We ran PBE+D3(BJ) on ordered Mg₀.₅Cd₀.₅ClBr (#8) and found that its mean electron effective mass is 0.38 electron masses.
We ran PET-OMat-S (machine-learned potential) on the (110) surface of NbRh (P4/mmm) (4.0 Å film) and found that its surface energy is 2.31 J/m².
We ran DFT (PBE) on the (010) surface of RhPtO₄ (#65) (12.8 Å thin film) (remark: doubtful: it includes the strain energy of another functional's geometry) and found that its surface energy is 0.83 J/m².
Experiment gives Te (P3221) a volume of 33.77 Å³/atom (diffraction). We ran r2SCAN meta-GGA on Te (Pm-3m) and found that its volume is 32.5 Å³ per atom.
When BiNbS2Se2 (Pm) is calculated with HSE06 hybrid DFT, the computed smallest direct gap is 0.618 eV.
We ran r2SCAN meta-GGA on the (100) surface of PtNiAl₂ (#31) (8.2 Å thin film) (remark: doubtful: it includes the strain energy of another functional's geometry) and found that its surface energy is 1.76 J/m².
We ran DFT (PBEsol) on RuNiAl₂ (#123) and found that its density of states within about 0.2 eV of the Fermi level is 0.348 states/eV per atom and its mean Fermi velocity is 5.316 10⁵ m/s.
We ran r2SCAN meta-GGA on neutral antisite Si on the Ge sublattice (Si_Ge) (site 5 of 7) in ordered Ge₀.₈₇₅Si₀.₁₂₅ (#156) (in the germanium-rich limit, using a cell of 32 atoms) (remark: doubtful: it includes the strain energy of another functional's geometry) and found that its formation energy is -0.16 eV.
We ran RPBE on the (11-20) surface of MoP (#187) (4.8 Å thin film) (remark: doubtful: it includes the strain energy of another functional's geometry) and found that its surface energy is 2.05 J/m².
When the (010) surface of In₂AlAs₂Sb (#44) (8.7 Å thin film) is calculated with r2SCAN meta-GGA, the electron affinity is 3.95 eV.
When B₆AsP₂Sb₃ (#157) is calculated with DFT (PBE) (remark: doubtful: the gap is so narrow that the bands may be inverted), the hole mass (harmonic mean over directions) is 0.327 m_e.
In the lab, Pd (fcc, Fm-3m) shows a mean surface energy of 2.1 J/m². We ran r2SCAN meta-GGA on the (001) surface of Pd (9.8 Å thin film) and found that its surface energy is 1.76 J/m².